First-principles data

rVV10 predicts that monticellite (calcium magnesium orthosilicate) [Pnma, #62] has an elastic constant C33 of 219 GPa, an elastic constant C44 of 59.0 GPa and an elastic constant C66 of 49.0 GPa.
r²SCANh gives cubic ZrIr [Pm-3m, #221] a magnetic moment of 0.22 μB per atom.
Measurements on EuSe (Fm-3m) find a zone-centre LO phonon of 182 cm⁻¹ (cubic, 300 K, IR measurement). PBEsol predicts that rock-salt EuSe [Fm-3m] (remark: the same as its TO mode, since it is a metal in this method) has a LO phonon at Γ of 150 cm⁻¹.
When TlBr (Pm-3m) is measured, the zone-centre TO phonon is 43 cm⁻¹ (table mostly at 300 K). PET-MAD, harmonic, on a structure that the potential relaxed and DFT didn't gives CsCl-type thallium(I) bromide [Pm-3m, #221] (remark: without LO-TO splitting) a highest zone-center phonon of 31 cm⁻¹.
revTPSS gives orthorhombic NaBaP3O9 [P2_12_12_1, #19] a formation energy of -2.44 eV per atom.
As measured, Co2MnSn (Fm-3m) has a volume of 13.57 Å³/atom (diffraction). AM05 gives cubic Co2MnSn [Fm-3m, #225] a volume of 12.8 Å³ per atom.
AM05 predicts that trigonal Mn2ZnAs2 [P-3m1, #164] (remark: in its own antiferromagnetic order) has a magnetic moment of 0.00 μB per atom.
Measurements on Tl2Hg3Se4 (C2/c) find an optical gap of 1.57 eV (at an unstated temperature). HSE06 with spin-orbit coupling gives Tl2Hg3Se4 [C2/c] (on the r2SCAN+rVV10 structure) a computed least direct gap of 1.86 eV.
optB88-vdW gives half-Heusler titanium cobalt antimonide an elastic constant C33 of 257 GPa, an elastic constant C44 of 65.4 GPa and an elastic constant C66 of 65.4 GPa.
optB86b-vdW predicts that NaB15 [Imma] has a formation energy of -0.06 eV per atom.
PBE0 predicts that cubic europium hexaboride [Pm-3m, #221] has a spin moment of Eu of 6.88 μB.
Experiment gives ScCu (Pm-3m) a volume of 17.26 Å³/atom (diffraction). LDA gives CsCl-type ScCu a volume of 15.9 Å³ per atom.
MS2 gives corundum-type Mg4Ta2O9 a formation energy of -2.90 eV per atom.
As measured, FeGe (P213) has a volume of 12.89 Å³/atom (diffraction). r²SCAN0 predicts that hexagonal iron germanide [P6/mmm, #191] has a volume of 15.7 Å³ per atom.
Experiment gives Be2SiO4 (R-3) a formation enthalpy of -2117 kJ/mol (298 K, NIST-JANAF thermochemical tables). BEEF-vdW, with its ensemble's spread predicts that phenacite (beryllium silicate) has a formation energy of -2.78 eV per atom.
In the lab, NbMn2 (P63/mmc) shows a formation enthalpy of -45.2 kJ/mol (at 298 K, by drop calorimetry). revPBE gives NbMn2 [P63/mmc] a formation energy of -0.15 eV per atom.